* trigonal Ag2GeSTe2 (P3m1, no. 156): DFT-PBEsol volume 22 Å^3/atom
* CuGa2AsTe2 (I-4m2): DFT (r2SCAN) enthalpy of formation -0.4 eV/atom
* hexagonal ZrPdGa (P-6m2, no. 187): r2SCAN+SOC enthalpy of formation -0.8 eV/atom
* ZnZr2N (R-3m): DFT (r2SCAN) ab-plane ρ × λ 13.94 10⁻¹⁶ Ω m², ρλ figure of merit for c-axis transport 21.08 10⁻¹⁶ Ω m²
* BaInSiH (P3m1), on the lattice of BaInGeH: DFT-PBEsol computed E_gap 0.5 eV
* C2F6O3 (P-1): HSE06+D3(BJ) lowest zone-center optical phonon frequency (negative if imaginary) 23.36 cm^-1
* RbTl2TaO4 (Cm): DFT (r2SCAN) m_e* 0.79 m_0
* rhombohedral Cd3ZnTe4 (R3m, no. 160): LMBJ m_e* 0.15 m_0
* BaGa3In (I4mm): HISS average DOS within approximately ±0.2 eV of the Fermi level 0.226 states/eV per atom
* monoclinic ZrTiN2O (C2/m, no. 12): MACE-MPA-0 (machine-learned potential) G_VRH 78.79 GPa, aggregate Young's modulus Y (VRH) 203.7 GPa, highest phonon frequency at q = 0 for the cell used in the calculation 578.2 cm^-1, Voigt-Reuss-Hill Poisson ratio ν_VRH 0.293, longitudinal sound velocity v_l (polycrystalline) 7.443 km/s, transverse acoustic velocity v_T in polycrystalline form 4.029 km/s
* hexagonal RuCuAl2 (P63mc, no. 186): DFT (LDA) volume 14 Å^3/atom
* monoclinic ScCuSe2 (C2/m, no. 12): DFT (r2SCAN) volume 21 Å^3/atom
* Ba4ZnCd (Cmmm): optB86b-vdW (remark: doubtful: it includes the strain energy of another functional's geometry) enthalpy of formation -0.2 eV/atom
* Ag5BrI4 (I4/mmm), +2% biaxial strain in the (110) plane: DFT (r2SCAN) (remark: without LO-TO splitting) maximum zone-center phonon frequency (no LO-TO splitting) 110 cm^-1
* monoclinic MgHgZnCdTe4 (Cm, no. 8): BEEF-vdW m_e* 0.05 m_0
* Te (P3121), -0.5% uniaxial strain along [0001]: M08-SO computed E_gap 3.0 eV [lab value: unstrained Te (trigonal, P3121): band gap = 0.32 eV (quoted from earlier literature)]